Simulation summary

ordered Ta0.5Nb1.5Ru3 (space group No. 38) by PET-OMat-S (machine-learned potential) -> E_f -0.12 eV atom⁻¹
WTiSiC3 (space group No. 156) by optB88-vdW -> E_f 0.05 eV atom⁻¹
AlSnSe3 (aluminum tin selenide) (space group No. 162) by rMS-RPBEl (remark: doubtful: it includes the strain energy of another functional's geometry) -> E_f -0.44 eV atom⁻¹
Na2BiH (sodium bismuth hydride) (space group No. 107) by DFT (LDA) -> E_f -0.21 eV atom⁻¹
magnesium hydride (space group No. 62) by DFT-PBEsol -> E_f -0.16 eV atom⁻¹; vs measured: MgH2 (P42/mnm): formation enthalpy = -76.1 kJ/mol
potassium tin tribromide (space group No. 161) by DFT-r2SCAN -> E_f -1.40 eV atom⁻¹
ScBiO4 (space group P2/c) by SevenNet-l3i5+D3(BJ) (machine-learned potential) -> E_f -2.03 eV atom⁻¹
BaPbZr2O6 (barium lead zirconium oxide) (space group No. 44) by MS-B86bl -> E_f -2.80 eV atom⁻¹
TaNb2Sn3Se6 (tantalum niobium tin selenide) (space group No. 189) by DFT-r2SCAN -> E_f -0.72 eV atom⁻¹
NaMg2GaO4 (space group I-42m) by rSCAN (remark: doubtful: it includes the strain energy of another functional's geometry) -> E_f -2.48 eV atom⁻¹
Mg3HgO4 (space group C2/m) by DFT-r2SCAN -> E_f -2.22 eV atom⁻¹
La3CSb (space group Pm-3m) by PET-MAD-S 1.6 (machine-learned potential) -> E_f -0.71 eV atom⁻¹
BaAuAs2 (barium gold arsenide) (space group No. 63) by DFT-HSE06 -> E_f -0.71 eV atom⁻¹
W2Nb2Si7Ge (space group I4mm) by MS-PBEl -> E_f -0.32 eV atom⁻¹
intermetallic Pt2AgZn (space group No. 25) by rSCAN (remark: doubtful: it includes the strain energy of another functional's geometry) -> E_f -0.22 eV atom⁻¹
In3Al2P4N (space group No. 44) by PET-OMAD-S (machine-learned potential) -> E_f -0.29 eV atom⁻¹
SrAl2Ga2S7 (space group P-1) by DFT (LDA) (remark: doubtful: it includes the strain energy of another functional's geometry) -> E_f -1.17 eV atom⁻¹
intermetallic ZrAu6Al (space group No. 123) by rSCAN (remark: doubtful: it includes the strain energy of another functional's geometry) -> E_f -0.23 eV atom⁻¹
intermetallic Hf2WPt (space group No. 225) by DFT-HSE06 (remark: doubtful: it includes the strain energy of another functional's geometry) -> E_f -0.51 eV atom⁻¹
Cs2HgSe (cesium mercury selenide) (space group No. 225) by DFT-r2SCAN -> E_f -0.94 eV atom⁻¹
Li2YSbTe4 (space group No. 10) by PET-OMAD-S (machine-learned potential) -> E_f -0.87 eV atom⁻¹
YAlO3 (space group P21/m) by vdW-DF-C09 (remark: doubtful: it includes the strain energy of another functional's geometry) -> E_f -3.48 eV atom⁻¹; vs measured: YAlO3 (perovskite, Pnma): formation enthalpy = -1813.4 kJ/mol (298 K)
FrLiCuPo2 (space group I-4m2) by rev-vdW-DF2 (remark: doubtful: it includes the strain energy of another functional's geometry) -> E_f -0.50 eV atom⁻¹
K4SeSO6 (space group No. 156) by DFT-PBEsol -> E_f -1.65 eV atom⁻¹
TaGe (space group I41/amd) by DFT-HSE06 (remark: doubtful: it includes the strain energy of another functional's geometry) -> E_f -0.01 eV atom⁻¹
intermetallic MgRh2Al (space group No. 123) by DFT-HSE06 (remark: doubtful: it includes the strain energy of another functional's geometry) -> E_f -1.06 eV atom⁻¹
intermetallic HfZrMoRh (space group No. 99) by vdW-DF3-opt1 -> E_f -0.51 eV atom⁻¹
intermetallic AlNiCu4 (space group No. 123) by r²SCAN+rVV10 -> E_f -0.06 eV atom⁻¹
CaFeS2O8 (space group C2/m) by DFT-HSE06 -> E_f -1.92 eV atom⁻¹
ordered Sn0.3Si0.7 (space group No. 119) by DFT-HSE06 -> E_f 0.14 eV atom⁻¹
Au5Tl (space group Cmmm) by DFT-HSE06 -> E_f 0.05 eV atom⁻¹
ordered CaCu2Te1.5Se0.5 (space group No. 8) by PBEsol+D3(BJ) (remark: doubtful: it includes the strain energy of another functional's geometry) -> E_f -0.62 eV atom⁻¹